DFT results

Measurements on BaZrO3 (Pm-3m) find a smallest direct gap of 4.86 eV (cubic perovskite, UV-visible transmittance). Calculations on cubic BaZrO3 in Pm-3m (on the r2SCAN structure) with DD-r2SCANH with spin-orbit coupling yield a calculated least direct gap of 5.80 eV.

In the lab, Na2SO3 (P-3) shows a volume of 13.10 Å³/atom (diffraction). With MS2, we obtain for Na₂SO₃ (sodium sulfite) in #147 a volume of 13.0 Å³ per atom.

As measured, SbAs (R3m) has a band gap of 0 eV (metallic, no gap). With HSE06 with spin-orbit coupling, we obtain for SbAs in R3m (on the r2SCAN+rVV10 structure) a calculated band gap of 0.00 eV.

With r2SCAN, we obtain for YCo₃B₂ in #191 (remark: in its own antiferromagnetic order) a net magnetic moment of 0.00 μB per atom.